DFT results

Q: What does GGA-PBE give for rock salt gallium nitride (remark: without LO-TO splitting)?
A: The highest phonon wavenumber at q = 0 (without LO–TO splitting) is 183 cm-1.
As measured, GaN (F-43m) has a highest zone-centre phonon of 552 cm⁻¹.

Q: What does PET-MAD-S 1.6+D3(BJ) (machine-learned potential) give for InGaS2 (indium gallium sulfide) (R3m) (remark: without LO-TO splitting)?
A: The highest phonon wavenumber at q = 0 (without LO–TO splitting) is 331 cm-1.